Calculated properties

Compound, Symmetry, System, Method, Remark, Result, expt.
AcCsSSe, R3m, "neutral sulfur-on-selenium antisite, 28 atoms per supercell", HSE06, -, calculated widest gap in the density of states around E_F 3.538 eV; calculated E_LUMO − E_HOMO 3.538 eV, -
AuCu2Ti, Fm-3m, -, vdW-DF-cx, -, electronic density of states near the Fermi level (within about 0.4 eV) 0.621 states/eV per atom; Hill shear modulus 51.14 GPa; modulus of elasticity (Hill average) 139.5 GPa; Poisson's ratio (Voigt–Reuss–Hill average) 0.364, -
MgPbBr4, P2/m, "Sb substituting for Pb, 1 in 4", MS0, -, calculated widest gap in the density of states around E_F 1.485 eV; calculated E_LUMO − E_HOMO 0.764 eV, -
Cu4Ni, I4/mmm, "(101) surface, 7.4 Å thick film", PBEsol, -, electronic density of states near the Fermi level (within about 0.2 eV) 0.703 states/eV per atom, -
BiNbO4, P-1, -, r2SCAN+D3(BJ)-ATM, -, calculated widest gap in the density of states around E_F 3.008 eV; calculated E_LUMO − E_HOMO 3.008 eV, "optical gap = 3.36 eV (at an unstated temperature, by diffuse reflectance, on a polycrystal)"
As4BGa2In, Cm, "(010) surface, 9.8 Å thick film", PBEsol, -, electron affinity 4.34 eV, -
MoN2Na4O2, P-1, "fluorine dopant on an oxygen site (4-fold site), on 1 of 8 sublattice sites", EV93, -, total spin magnetic moment of the cell 1.001 μ_B; largest on-site spin moment 0.523 μ_B, -
Cu4Pt, I4/m, "(001) surface, 3.7 Å thick film", HSE06, -, calculated E_g 0.00 eV, -
Al8CoPt2Ru5, I4/mmm, -, PBEsol, -, electronic density of states near the Fermi level (within about 0.4 eV) 0.519 states/eV per atom; enthalpy of mixing ΔH_mix from the P4/mmm end members PtCo3Al4 and PtRu3Al4 -10.31 meV per atom, -
Al2InN3, Imm2, "neutral vacant nitrogen site (next to 2 Al), 54 atoms per supercell, pure elements as reference", HSE06, doubtful: it includes the strain energy of another functional's geometry, defect formation energy 3.27 eV, -
AuLa2Pd4Sb3, P-4m2, -, EV93, -, electronic density of states near the Fermi level (within about 0.4 eV) 0.451 states/eV per atom, -
In4AsSb3, Pm, "neutral Sb vacancy (site 3 of 3), 32-atom cell, from the pure elements", r2SCAN, doubtful, defect formation energy 2.23 eV, -
θ-Al2O3, -, "hydrogen dopant on an oxygen site (site 1 of 3), H doping level: 2.78%", HSE06, -, calculated widest gap in the density of states around E_F 5.074 eV; calculated E_LUMO − E_HOMO 1.484 eV; total spin magnetic moment of the cell 1 μ_B; largest on-site spin moment 0.109 μ_B, "undoped Al2O3 (θ, C2/m): band gap = 7.4 eV"
tetragonal Ag2CdI4, I-42m, "neutral vacant silver site, 35 atoms per supercell, pure elements as reference", r2SCAN, -, defect formation energy 1.15 eV, -
CaPtP, Pmc21, "(110) surface, 11.5 Å film", HISS, -, calculated direct band gap 0.339 eV, -
AgGeSc, P-6m2, "(11-20) surface, 10.8 Å thick film", r2SCAN, -, avg. NN distance r_NN 2.680 Å; slab thickness d between the centres of the outermost atoms 9.049 Å; shortest interatomic distance d_min 2.540 Å, -
ordered In0.5Ga0.5Se, Pmm2, "germanium dopant on a gallium site (site 2 of 2), on 1 of 8 sublattice sites", r2SCAN+D3(BJ), -, substitutional energy 1.75 eV, -
Cl6KLiMn, P312, "(11-20) surface, 12.5 Å thick film", PBEsol, -, valence band maximum below the vacuum level 6.86 eV, -
GeHfMo, P31m, "tungsten dopant on a hafnium site, on 1 of 9 sublattice sites", r2SCAN, -, electronic density of states near the Fermi level (within about 0.4 eV) 0.769 states/eV per atom, -
hexagonal SZn, -, "nickel dopant on a zinc site, on 1 of 18 sublattice sites", HSE06, doubtful, calculated widest gap in the density of states around E_F 1.287 eV; calculated E_LUMO − E_HOMO 1.287 eV, "undoped SZn (2H, P63mc): band gap = 3.91 eV (2 K, gap at Gamma)"
L12-ordered Fe3Pt, -, "nickel dopant on a platinum site, on 1 of 8 sublattice sites", r2SCAN+rVV10, -, electronic density of states near the Fermi level (within about 0.4 eV) 0.848 states/eV per atom; spin polarisation near the Fermi level -73.90 %; total spin magnetic moment of the cell 74.28 μ_B; largest on-site spin moment 3.088 μ_B, -
CeOsSi3, I4mm, "(100) surface, 12.5 Å thick film", mBEEF, -, electronic density of states near the Fermi level (within about 0.2 eV) 0.852 states/eV per atom, -
GaInSSe2, R3m, "2D sheet, 1-layer", PBEsol+D3(BJ), doubtful, valence band maximum below the vacuum level 4.75 eV, -
O3W, P-421m, "neutral vacant tungsten site, supercell of 32 atoms, under tungsten-rich conditions", PET-OMAD-S (machine-learned potential), -, defect formation energy 12.54 eV, -
Pt8Ti, I4/mmm, -, PBEsol+DMFT, -, maximum dynamically screened moment of a d shell in the paramagnetic state 0.021 μ_B; maximum equal-time d-shell moment 1.544 μ_B, -
epsilon-InSe, P-6m2, "2D sheet, 2 ML", PBEsol+D3(BJ), -, valence band maximum below the vacuum level 5.65 eV, -
SrAgCuSi2, I-4m2, "Pt substituting for Ag, 1 in 5", LDA, -, electronic density of states near the Fermi level (within about 0.4 eV) 0.349 states/eV per atom, -
AsBe13Te12, P1, far configuration, r2SCAN+D3(BJ), -, d_min(As–As) 6.763 Å, -
BiNiTe, Pmn21, "(100) surface, 11.9 Å thick film", PBEsol, -, electronic density of states near the Fermi level (within about 0.2 eV) 0.618 states/eV per atom, -
Al2CoRu2, I4/mmm, -, HISS, -, total magnetic moment per atom 0.51 Bohr magnetons per atom, -
BiSbAsP, P1, -, LAK, doubtful: it includes the strain energy of another functional's geometry, ΔH_f 0.13 eV/atom, -
Pd2Au4In3, C2/c, -, r2SCAN, -, shortest interatomic distance d_min 2.762 Å, -